First-principles data

compound; symmetry; case; theory; remark; result; experiment
ordered W0.125Mo0.875N; Cm, #8; +3% biaxial strain in the (010) plane, other dimensions held; DFT (r2SCAN); -; "nearest-neighbor distance averaged over all atoms 2.180 Å; shortest Mo–X distance (X in the first shell) 2.146 Å; maximum distance from Mo to its first-shell neighbors 2.367 Å"; -
B5P3As2; R3m, #160; +3% uniaxial strain along [0001], other dimensions held; hybrid DFT (HSE06); -; calculated bandgap 1.65 eV; -
hexagonal lanthanum(III) oxide; -; +1% biaxial strain in the (0001) plane, other dimensions held; DFT (r2SCAN); -; calculated lowest direct band-gap energy E_dir 4.391 eV; La2O3 (C-form, Ia-3): optical gap = 5.6 eV (film, onset of strong absorption, UV absorption edge)
α-Sr2VO4; I4/mmm, #139; -1.5% biaxial strain in the (110) plane; vdW-DF-cx; -; calculated bandgap 0.00 eV; Sr2VO4 (I4/mmm): band gap = 0.2 eV (film, optical conductivity)
FeNiB2; Pmc2_1, #26; -; DFT-PBE; -; average volume per atom 7.9 Å³ per atom; -
B2NAs; C2/m, #12; -3% biaxial strain in the (001) plane; GFN1-xTB (tight binding); -; average volume per atom 9.7 Å³ per atom; -
Ti2Ga3; P4/m, #83; -; DFT-PBEsol; -; average volume per atom 15.2 Å³ per atom; volume = 15.84 Å³/atom (diffraction)
Hg3S2Se; Cm, #8; on the lattice of Cd3S2Se; PBEsol+D3(BJ); -; calculated bandgap 0.00 eV; -
Pt2CuIn; P4/mmm; +2% uniaxial strain along [100]; PW91; doubtful; avg. Fermi velocity vF 5.646 10⁵ m/s; -
ordered Si0.5Ge0.5; P-6m2, #187; +2.4% biaxial strain in the (10-10) plane; DFT (LDA); without LO-TO splitting; highest-frequency Γ mode without LO–TO splitting 480 cm⁻¹; Si0.5Ge0.5 (diamond-type random alloy, Fd-3m): highest zone-centre phonon = 490 cm⁻¹ (film, 300 K, Raman scattering)
PbNaAgSnSe4; C2, #5; at 2 GPa; DFT-PBE; -; calculated lowest direct band-gap energy E_dir 1.089 eV; -
CsHgAs3O6; R3, #146; -; DFT (r2SCAN); doubtful; average volume per atom 20.1 Å³ per atom; -
ordered MoSe1.5Te0.5; Imm2, #44; +3% biaxial strain in the (010) plane, other dimensions held; r2SCAN+rVV10; -; electron band mass 0.62 mₑ; -
ordered Cd0.5Zn0.5Te; P3m1, #156; -; PBE+D3; -; calculated bandgap 0.78 eV; -
barium dichloride; Pnma, #62; -2.4% biaxial strain in the (001) plane; HSE06@PBE; -; calculated bandgap 6.12 eV; -
ordered Mg0.25Zn0.75O; Cm, #8; +3.6% shear strain between [010] and [100]; PET-MAD-S 1.6 (machine-learned potential); -; "strain energy 1.964 meV/atom; σ_shear 1.490 GPa"; -
h-BN; P63/mmc; +2% uniaxial strain along [11-20], other dimensions held; GW (G0W0 from PBE); -; calculated bandgap 4.98 eV; unstrained BN (hexagonal (α-BN), P63/mmc): band gap = 6.0 eV (approximate)
In3P2As; P3m1, #156; P3m1 order with 33% unlike pairs; r2SCAN+rVV10; -; calculated bandgap 0.84 eV; -
cubic perovskite caesium magnesium fluoride; -; -; WC; -; average volume per atom 14.7 Å³ per atom; -
Li2TaNbO6; R-3, #148; -4.5% biaxial strain in the (0001) plane; DFT-PBEsol; -; calculated bandgap 2.84 eV; -
In2AlP3; P3m1, #156; -; DFT-PBE; -; calculated bandgap 1.10 eV; -
FeCoCuPb; F-43m, #216; -; DFT-PBE; -; average volume per atom 14.8 Å³ per atom; -
PbTi2SiO6; P4/mmm, #123; -; DFT-PBE; -; average volume per atom 12.0 Å³ per atom; -
Hf2ZrTiN4; R3m; -; SevenNet-0 (machine-learned potential); -; average volume per atom 11.3 Å³ per atom; -
ZrSeTe; -; 2D slab, +2% biaxial strain in its plane; PET-OMAD-S (machine-learned potential); -; "strain energy 5.574 meV/atom; mean in-plane 2D stress (positive = tensile) 1.038 N/m"; -
CaZnZr2O6; P4/mmm, #123; -; rigid-ion Morse (force field); -; lowest Γ-point phonon frequency excluding acoustic modes (imaginary reported as negative) -120.1 cm⁻¹; -
MnZnO2; Pmc2_1, #26; -3% biaxial strain in the (001) plane; PET-OMat-S (machine-learned potential); -; "strain energy 12.22 meV/atom; average in-plane normal stress (+ tensile, − compressive) -5.025 GPa"; -
rutile-type tellurium(IV) oxide; -; -; PW91; doubtful; average DOS within approximately ±0.2 eV of the Fermi level 0.039 states/eV per atom; -
cadmium dichloride; R-3m, #166; +2% biaxial strain in the (0001) plane; PBE+D3(BJ); -; "strain energy 3.927 meV/atom; average in-plane normal stress (+ tensile, − compressive) 1.224 GPa"; -
Ga3AlSbAs3; Cm; -; HSE06@PBE; -; calculated lowest direct band-gap energy E_dir 0.747 eV; -
TaNbW2Mo2; Amm2, #38; +1% uniaxial strain along [010]; DFT-PBEsol; -; "average DOS within approximately ±0.2 eV of the Fermi level 0.488 states/eV per atom; strain energy 1.434 meV/atom; applied uniaxial stress (σ > 0 for tension) 2.770 GPa"; -
orthorhombic molybdenum digermanide; -; -; DFT-PBEsol; -; average volume per atom 15.5 Å³ per atom; volume = 15.65 Å³/atom (diffraction)